DFT results

Compound	Space group	System	Method	Remark	Result	observed
Cu₂PbSn₃	Pn3̄m	-	HISS	doubtful	average DOS within approximately ±0.4 eV of the Fermi level 0.469 states/eV per atom	-
IrNb₂Ru₅	Pmmm	-	r2SCAN	-	E_form -0.26 eV atom⁻¹	-
FeRu7	Fm-3m	-	r2SCAN	-	ρ 11.79 g/cc; mean NN distance 2.669 angstrom; unit-cell parameter a 7.548 angstrom; average distance from the Fe site to its 12 nearest neighbors 2.669 angstrom	-
Al₅Pt₃	C2/m	-	PET-OMat-S (machine-learned potential)	-	VRH shear modulus G 24.44 GPa; aggregate Young's modulus Y (VRH) 68.46 GPa; Hill-averaged Poisson ratio 0.401; speed of sound (longitudinal, polycrystalline) 3.899 km/s; isotropic aggregate VS 1.586 km/s; Debye characteristic temperature from elastic data 214.9 K	-
Co₂Cu₅Ni₅	C2/m	(001) in-plane biaxial strain of -0.75%	PET-OMat-S (machine-learned potential)	-	total energy per atom referenced to zero strain 0.809 meV per atom; average of the two in-plane principal stresses (tension taken as positive) -1.573 GPa	-
beta-manganese(II) pyrovanadate	-	(001) in-plane biaxial strain of -2.4%	PBEsol+U	-	magnetic moment 0.91 μB/atom	-
C₅H₆N₂O₄	P1̄	(010) in-plane biaxial strain of +2%	HSE06+D3	-	unit-cell parameter a 3.724 angstrom; b 9.727 angstrom; lattice constant c 10.39 angstrom; ρ 1.589 g/cc; mean NN distance 1.105 angstrom; shortest bond length from O to its first coordination sphere 0.989 angstrom	-
WTeO6	Cmmm	-1.6% biaxial strain in the (100) plane	r2SCAN	-	total energy per atom referenced to zero strain 12.54 meV per atom; average of the two in-plane principal stresses (tension taken as positive) -8.575 GPa	-
Al₂B₆N₅P₃	P3m1	+2% strain along [11̄00], no Poisson relaxation	r2SCAN	-	median optical transition energy E_med 7.600 eV; total energy per atom referenced to zero strain 4.001 meV per atom; uniaxial normal stress (compression negative) 6.214 GPa	-
Pd3ZnO6	Cmmm	-1.5% uniaxial strain along [010], other dimensions held	PBEsol	-	strong-absorption onset (α = 10 μm⁻¹) 1.358 eV; optical reflectivity at a wavelength of 589 nm 47.40 %; refractive index n (λ = 589 nm) 3.898; extinction coefficient k at 589 nm 2.378; refractive index n (λ = 193 nm) 1.467; extinction coefficient k at 193 nm 1.637	-
Si3C4	C2/m	-	GFN1-xTB (tight binding)	-	calculated band-gap energy 1.34 eV	-
Ge₄Pd₇	Imm2	-	MACE-MPA-0 (machine-learned potential)	without LO-TO splitting	highest Γ-point phonon frequency 226 cm⁻¹	-
FeMn₃Pt₄	P4/mmm	-	HSE06	not the ground state; doubtful: the cell isn't fully relaxed	magnetic moment 2.26 μB/atom	-
As₂LaMg₂	P3̄m1	-	PBEsol	-	average DOS within approximately ±0.2 eV of the Fermi level 0.375 states/eV per atom	-
AsBiS₃Se₂Sn₂	Cm	-	LDA	-	cell volume per atom 24.6 Å3/atom	-
HfO₄Sn	P4̄m2	12 GPa	GW (G0W0 from PBE)	-	calculated band-gap energy 3.48 eV	-
C₁₈H₁₀O₄	P1̄	-	rVV10	without LO-TO splitting	highest Γ-point phonon frequency 3120 cm⁻¹	-
Pd₇Rh	Fm3̄m	-	PBEsol	-	Hill-averaged Poisson ratio 0.360; speed of sound (longitudinal, polycrystalline) 4.991 km/s; isotropic aggregate VS 2.333 km/s; Debye characteristic temperature from elastic data 321.5 K	-
MgO₂Zn	Cm	-	PBEsol	-	E_form -2.10 eV atom⁻¹	-
B₄CCl₆O	R3m	-	LDA	-	calculated minimum direct band gap 3.998 eV	-
Cu₃La₃Sb₄	I4̄3d	(110) in-plane biaxial strain of -0.75%	PBEsol	-	strong-absorption onset (α = 10 μm⁻¹) 1.111 eV; optical reflectivity at a wavelength of 589 nm 54.56 %; refractive index n (λ = 589 nm) 4.523; extinction coefficient k at 589 nm 3.052; refractive index n (λ = 193 nm) 1.247; extinction coefficient k at 193 nm 2.205	-
Fe₂N (diiron nitride)	P3̄m1	-	PBEsol	-	average DOS within approximately ±0.2 eV of the Fermi level 1.084 states/eV per atom; mean Fermi speed 2.523 10⁵ m/s; spin polarization P close to the Fermi level -48.95 %; largest local magnetic moment (spin contribution) 1.653 μB; energy relative to the P3̄1m phase 138.9 meV per atom	Fe2N (Pbcn): ordered moment = 0.06 μB (for Fe, average moment per Fe)
Ca₄Se₃	R3̄m	-	rev-vdW-DF2	-	cell volume per atom 28.5 Å3/atom	-
BiVCl6	R-3	-	r2SCAN	-	cell volume per atom 25.1 Å3/atom	-